DFT results

[r²SCAN] K4SiGeAs4 (I222): volume = 30 Å³ per atom
[LDA] B3 AlP: volume = 20 Å³ per atom
[GGA-PBEsol] SnGe4SSe4 (R3m), -3% uniaxial strain along [0001] (remark: doubtful: it relaxed to a cell whose proportions differ from the given one's by over 8%): volume = 22 Å³ per atom
[LDA] Ta-Ru-In compound TaRu3In2 (P4/mmm): volume = 16 Å³ per atom
[LDA] Hg5Se2Te3 (R3m): volume = 32 Å³ per atom
[r²SCAN] 4H hexagonal Ag, (0001) biaxial strain, ε = -1%: volume = 17 Å³ per atom; vs observed: unstrained Ag (P63/mmc): volume = 18.04 Å³/atom (diffraction)
[PET-MAD-S 1.6 (machine-learned potential)] francium scandium telluride FrScTe2 (P6_3/mmc): volume = 37 Å³ per atom
[MACE-MPA-0 (machine-learned potential)] Hf-Sn compound HfSn2 (Cmcm): volume = 23 Å³ per atom